First-principles data

Within PET-MAD-S 1.6 (machine-learned potential), Ti₂Si₂MoC₅ (R3m, rhombohedral) is found to have a second-order elastic constant C44 of 68.51 GPa.
Within DFT-PBEsol, Mg₃Zn₅S₇Se (P3m1, trigonal) (+2% equibiaxial strain in (112̄0), other strain components zero) is found to have a calculated lowest direct band-gap energy E_dir of 1.467 eV.
Within PET-OMat-S (machine-learned potential), HfTaTi2Si4 (Pmm2) (remark: without LO-TO splitting) is found to have an ω_max(Γ) of 383 1/cm.
In₂GaAlAs₂P₂ (Pmm2, orthorhombic) was studied in DFT (LDA), where its average electron effective mass equals 0.07 m_0.
Within DFT-PBE, LiAgSn2 (P-3m1) (at 2 GPa) is found to have an atomic volume of 22 Å³ per atom.
Within DFT-PBE, Sc₄IrCuAl₂ (R3̄m, rhombohedral) is found to have a unit-cell parameter a of 4.689 Å, a cell parameter along the c axis of 22.95 Å, a theoretical density of 5.579 g/cm^3, an average nearest-neighbour interatomic distance of 2.860 Å, a d_min(Sc–first shell) of 2.849 Å and a longest center-to-vertex distance in the Sc coordination polyhedron of 2.882 Å.
ZnSnO₂ (P4mm, tetragonal) (P = 4 GPa) was studied in rev-vdW-DF2, where its atomic volume equals 15 Å³ per atom.
Within rev-vdW-DF2, diamond (carbon) is found to have a ΔE (vs. P63/mmc phase) of 42.54 meV atom⁻¹.
Co₃As₄O₁₄ (P1̄, triclinic) was studied in PBE+U, where its calculated gap between occupied and unoccupied bands at the sampled k-points (may overestimate the band gap, reported as 0 below 0.1 eV) equals 0.79 eV.
Within PET-MAD-S 1.6 (machine-learned potential), InGaAlAs₃ (P3m1, trigonal) is found to have a Hill-averaged shear modulus GH of 34.16 GPa, an isotropic Young's modulus in the Voigt–Reuss–Hill (VRH) scheme of 86.53 GPa, a second-order elastic constant C11 of 111.8 GPa, a second-order elastic constant C12 of 38.96 GPa, a second-order elastic constant C13 of 31.64 GPa and a second-order elastic constant C33 of 128.3 GPa.
Within WC, half-Heusler TaFeSb (under biaxial strain of +1% in the (001) plane) is found to have an orientationally averaged effective hole mass (harmonic average) of 0.980 m_0, an energy relative to the unstrained structure of 3.843 meV atom⁻¹ and a mean in-plane stress σ∥ (positive = tensile) of 3.754 GPa.
Within DFT-PBEsol, CoNiGeSi (Pmc2₁, orthorhombic) is found to have a DOS near EF (about ±0.2 eV) of 0.333 states/eV per atom.
A nanosheet of BiSbSeTe₂ (+1.5% equibiaxial in-plane strain) was studied in DFT-PBE, where its energy relative to the unstrained structure equals 3.140 meV atom⁻¹ and its average in-plane stress (tensile positive) equals 1.053 N/m.
CoTi (Pm3̄m, cubic) was studied in DFT-PBEsol, where its formation energy from the elements equals -0.4 eV/atom. Measurements on CoTi (Pm-3m) find a formation enthalpy of -82.6 kJ/mol, or -0.428 eV/atom (298 K, direct synthesis calorimetry).
GeSiO₄ (P2₁, monoclinic) (P = 12 GPa) was studied in DFT-PBEsol, where its calculated lowest direct band-gap energy E_dir equals 3.949 eV.
Within RPBE, TaNbC₂ (P6̄m2, hexagonal) is found to have a DOS near EF (about ±0.2 eV) of 0.398 states/eV per atom and an average vF of 4.364 10⁵ m/s.